r2SCAN+U run on Co₃Mn₂O₈ [Imm2, No. 44] finished: formation enthalpy = -1.5 eV/atom
DFT-r2SCAN run on CaMgNi4 [F-43m] finished: density ρ = 5.93 g cm⁻³, decomposition energy (negative if stable) = 7 meV/atom, cohesive energy per atom = 3.87 eV/atom, total DOS at the Fermi energy = 0.71 per eV per atom
r2SCAN+U run on Ba5V3O12Cl [P63/m], neutral O vacancy finished: ΔM_tot per vacancy = 0.00 μ_B
DFT-r2SCAN run on BaSc8As4Se6 [Cmcm] finished: density ρ = 4.96 g cm⁻³, decomposition energy (negative if stable) = 17 meV/atom, cohesive energy per atom = 5.06 eV/atom, total DOS at the Fermi energy = 0.19 per eV per atom
DFT-r2SCAN run on Cu₁₁As [P4/mmm, No. 123] finished: bulk modulus B = 152 GPa
r2SCAN+rVV10 run on NaCl-type yttrium monoantimonide finished: cell volume per atom = 30 Å3/atom; vs experiment: volume = 29.28 Å³/atom (diffraction)
DFT-r2SCAN run on WMoC [P21/c] finished: cell volume per atom = 12 Å3/atom
DFT-HSE06 run on NaSb₃O₈ [P2₁/c, No. 14] finished: calculated smallest direct gap = 2.73 eV, bandgap calculated with spin–orbit coupling (SOC) = 2.74 eV
HSE06+D3 run on (NO₂)₈Cu(PF₆)₇F₆ [Cmmm, No. 65] finished: formation enthalpy = -1.7 eV/atom
DFT-r2SCAN run on Ni₂Pd₃Pt [P4/mmm, No. 123] finished: density ρ = 12.79 g cm⁻³, decomposition energy (negative if stable) = 4 meV/atom, cohesive energy per atom = 4.60 eV/atom, total DOS at the Fermi energy = 0.97 per eV per atom
DFT-r2SCAN run on TlCaB5O10 [P21/c], (11-1) surface finished: surface energy γ = 0.8 J m⁻²
an optimally tuned hybrid (PBE-based) run on bismuth metasilicate [Cmc2₁, No. 36] finished: optimally tuned short-range exact-exchange fraction = 28.7 %, spread of the Wannier function used for tuning = 1.03 Å²
DFT-HSE06 run on Zn₃Sb₂O₃F₆ [I4̄3m, No. 217] finished: calculated smallest direct gap = 4.45 eV, density ρ = 3.48 g cm⁻³, decomposition energy (negative if stable) = 85 meV/atom
DFT-HSE06 run on strontium metatantalate [Pbcn, No. 60] finished: electronic dielectric constant = 3.73, lowest optical phonon frequency ω_opt(Γ) = 46 cm^-1, max. Gamma-point phonon frequency (incl. LO/TO splitting) = 925 cm^-1
DFT-r2SCAN run on V3Ni2Si [Fd-3m] finished: formation enthalpy = -0.4 eV/atom
DFT-HSE06 run on ordered Mg₀.₇₅Hg₀.₂₅Se [P4̄3m, No. 215] finished: calculated smallest direct gap = 2.33 eV
DFT-r2SCAN run on NaAl₂O₂N [P6₃/mmc, No. 194] finished: bulk modulus B = 178 GPa
DFT-r2SCAN run on Sr₃AlHfTaO₉ [P3c1, No. 158], (011̄2)-oriented surface finished: surface energy γ = 1.4 J m⁻²
r2SCAN+U run on FeGeO3 [P1] finished: formation enthalpy = -1.8 eV/atom
r2SCAN+rVV10 run on Be₂AlSbTe₂ [Imm2, No. 44], (010)-oriented surface finished: surface energy γ = 0.7 J m⁻²
r2SCAN+rVV10 run on In₂₃TcAs₇Te₂₄Se [Cm, No. 8] finished: formation enthalpy = -0.4 eV/atom
DFT-r2SCAN run on FeAlCrO₄ [Imma, No. 74] finished: cell volume per atom = 10 Å3/atom
DFT-r2SCAN run on Ti₂₄TaN₂₆ [P3m1, No. 156] finished: formation enthalpy = -1.9 eV/atom
r2SCAN+rVV10 run on ZnSiSe2 [Pnma] finished: rigidity modulus = 20 GPa, Young's modulus (Y) = 51 GPa